Simulation summary

When the (100) surface of D022 VPt3 (I4/mmm) (3.8 Å film) is calculated with DFT-PBEsol, the calculated bandgap is 0.00 eV.
We ran HSE06@PBE on PbO (Pmn2<sub>1</sub>) and found that its calculated bandgap is 2.62 eV. When PbO (tetragonal alpha-PbO, P4/nmm) is measured, the band gap is 1.9 eV (optical measurement).
We ran DFT-PBE on the (10-10) surface of CrGeTe2 (P-3m1) (7.2 Å film) and found that its calculated bandgap is 0.00 eV.
We ran DFT-PBE on the (111) face of α-Li<sub>2</sub>O (7.9 Å thick film) and found that its calculated bandgap is 3.13 eV. In experiments on bulk Li2O (Fm-3m), the band gap is 8.0 eV.